DFT results

AlB2P2As (Imm2), +0.5% biaxial strain in the (100) plane by hybrid DFT (HSE06) => calculated band-gap energy 0.92 eV
Cd<sub>3</sub>Zn<sub>2</sub>Se<sub>4</sub>Te (Cm), at 2 GPa by HISS => calculated band-gap energy 2.01 eV
SnP<sub>2</sub> (tin phosphide) (Pa-3) by LAK => calculated band-gap energy 0.00 eV
In<sub>2</sub>O<sub>3</sub> (indium oxide) (R-3) by hybrid DFT (HSE06) => calculated band-gap energy 2.74 eV [experimental value: In2O3 (Ia-3): optical gap 3.75 eV (direct, undoped)]
Ag-Cu-Al compound Ag<sub>4</sub>CuAl<sub>5</sub> (P-6m2) by vdW-DF-C09 => calculated band-gap energy 0.00 eV
La-Cu-Zn-Al compound LaCuZn<sub>2</sub>Al (Imm2) by HSE12s => calculated band-gap energy 0.00 eV
inverse Heusler Mn2RuSn (F-43m), -0.5% biaxial strain in the (111) plane by DFT (r2SCAN) => calculated band-gap energy 0.00 eV
AgCu2AuSn2 (I4mm), +3.6% shear strain between [110] and [001] by HISS+SOC => calculated band-gap energy 0.00 eV
RbCdClBr<sub>2</sub> (P2<sub>1</sub>/m), ε<sub>biax</sub> = +1.5% in the (001) plane by hybrid DFT (HSE06) => calculated band-gap energy 4.26 eV
Ga3AlSb4 (P-43m), at 2 GPa by DFT-PBEsol => calculated band-gap energy 0.46 eV
Li2O (Pnma), +1% uniaxial strain along [010] by hybrid DFT (HSE06) => calculated band-gap energy 7.41 eV [experimental value: unstrained Li2O (Fm-3m): band gap 8.0 eV]
Cs<sub>3</sub>NaMoWO<sub>8</sub> (P3m1) by hybrid DFT (HSE06) => calculated band-gap energy 6.36 eV
LiZnAsO4 (I-4), on the lattice of LiZnPO4 by M06 => calculated band-gap energy 6.20 eV
Ti-Mo-Cu-Ni compound Ti<sub>3</sub>MoCuNi (I4/mmm), ε<sub>biax</sub> = +2% in the (110) plane by HSE12s => calculated band-gap energy 0.00 eV
SnGe (tin germanide) (C2/m), at 8 GPa by vdW-DF-cx => calculated band-gap energy 0.00 eV
Hf-Ir-Cu compound HfIrCu (Cmcm) by hybrid DFT (HSE06) => calculated band-gap energy 0.00 eV
BaSr<sub>5</sub>Zr<sub>6</sub>O<sub>18</sub> (barium strontium zirconium oxide) (P-6m2) by hybrid DFT (HSE06) => calculated band-gap energy 4.92 eV
Al<sub>2</sub>CS (P-4m2) by B3LYP => calculated band-gap energy 1.86 eV
Ca<sub>2</sub>PbBr<sub>6</sub> (calcium lead bromide) (C2/m), (001) in-plane biaxial strain of +2.4%, no out-of-plane cell relaxation by r²SCAN+rVV10 => calculated band-gap energy 3.76 eV
Ta-Mo-Ir compound Ta<sub>2</sub>MoIr (Fm-3m) by GW (G0W0@PBEsol) => calculated band-gap energy 0.00 eV
PdS<sub>2</sub>F (C222<sub>1</sub>) by MS-PBEl => calculated band-gap energy 0.00 eV
ZnSnO<sub>3</sub> (zinc tin oxide) (Amm2) by hybrid DFT (HSE06) => calculated band-gap energy 2.21 eV [experimental value: ZnSnO3 (R-3): band gap 3.7 eV (powder, optical absorption)]
Zn<sub>5</sub>S<sub>3</sub>Te<sub>2</sub> (C2) by DSH => calculated band-gap energy 2.88 eV
V3W5 (Im-3m), on the lattice of Nb3W5 by DFT (r2SCAN) => calculated band-gap energy 0.00 eV